Simulation summary

[r2SCANh+D4] beta-InSe, isolated sheet, 2 layers: theoretical smallest direct gap = 2.043 eV [experiment: InSe (P63/mmc): band gap 1.34 eV (as the energy of the lowest free exciton, at 17 K, by optical absorption, on a single crystal)]
[HSE06@PBE] LiCl(10-10) surface (P63mc, #186), 13.6 Å film: theoretical smallest direct gap = 7.014 eV [experiment: bulk LiCl (Fm-3m): band gap 9.5 eV (approximate, exciton absorption not clearly separated, optical absorption)]
[PBE0@PBE] ordered W0.5Mo0.5S2 (C2/m, #12): theoretical smallest direct gap = 2.776 eV [experiment: W0.5Mo0.5S2 (alloy, P63/mmc): smallest direct gap 1.86 eV (300 K, A exciton transition energy, exciton binding not added)]
[hybrid DFT (HSE06)] Na3Cl2I (P-3m1, #164): theoretical smallest direct gap = 4.024 eV
[HSEsol] ordered W0.5Mo0.5Se1.5Te0.5 (Pmn21, #31): theoretical smallest direct gap = 1.342 eV
[HSE06@PBE] TaLi2SbO6 (R-3, #148): theoretical smallest direct gap = 5.051 eV
[r2SCAN+D3(BJ)] c-BAs(110) surface, 8.5 Å film: theoretical smallest direct gap = 1.587 eV [experiment: bulk BAs (F-43m): smallest direct gap 4.12 eV (298 K, ellipsometry)]
[HSE06@PBE] Au2O3(010) surface (Fdd2, #43), 6.4 Å film (remark: doubtful: the step to a band edge, which was taken from another method's bands, may not hold here): theoretical smallest direct gap = 1.066 eV
[PBE0@PBE] AlGa2P2As(010) surface (Imm2, #44), 7.8 Å film: theoretical smallest direct gap = 3.072 eV
[GLLB-SC] rhombohedral MoS2, isolated sheet, 2 layers: theoretical smallest direct gap = 2.141 eV
[PBE+D3(BJ)] GaAs: theoretical smallest direct gap = 0.377 eV [experiment: band gap 1.42 eV (298 K, direct)]
[HSE06@PBE] ZnBeO2 (I-42d, #122): theoretical smallest direct gap = 4.646 eV
[DFT (PBEsol)] ordered Cd0.5Hg0.5S (P3m1, #156) (remark: doubtful: the gap is so narrow that the bands may be crossed or inverted): theoretical smallest direct gap = 0.122 eV
[HSE06@PBE] ordered CdS0.5Se0.5(11-20) surface (P3m1, #156), 6.4 Å film: theoretical smallest direct gap = 2.627 eV
[PBE0@PBE] wurtzite CdTe(10-10) surface, 16.1 Å film: theoretical smallest direct gap = 2.385 eV [experiment: CdTe (P63mc): band gap 1.47 eV (film, UV-Vis absorption)]
[r2SCAN+rVV10] HfSSe (P3m1, #156): theoretical smallest direct gap = 1.895 eV
[PBE0@PBE] ZnO: theoretical smallest direct gap = 3.170 eV [experiment: band gap 3.2 eV (wurtzite)]
[DFT (PBEsol)] chalcopyrite AlAgSe2(110) surface, 10.4 Å film: theoretical smallest direct gap = 1.719 eV [experiment: bulk AlAgSe2 (I-42d): band gap 2.55 eV]
[revPBE+D3(BJ)] AlH3(11-20) surface (R-3c, #167), 4.5 Å film: theoretical smallest direct gap = 3.134 eV [experiment: bulk AlH3 (R-3c): optical gap 3.72 eV (powder, UV-vis diffuse reflectance absorption edge)]
[HSE06@PBE] ZnTe (F-43m), (110) surface, 19.7 Å film: theoretical smallest direct gap = 2.193 eV [experiment: bulk ZnTe (F-43m): band gap 2.26 eV (298 K)]
[hybrid DFT (HSE06)] ordered Sn0.5Si0.5O2(100) surface (I-4, #82), 8.0 Å film: theoretical smallest direct gap = 4.793 eV
[PBEsol0] AlBN2, (11-20)-oriented film, about 8 Å thick ({110} on the underlying cubic axes): theoretical smallest direct gap = 4.533 eV
[DFT (PBEsol)] V2MgO6(110) surface (C2/m, #12), 13.0 Å film: theoretical smallest direct gap = 2.241 eV
[PBE0@PBE] Janus SnSSe (P3m1, #156), isolated sheet, 5 layers: theoretical smallest direct gap = 1.991 eV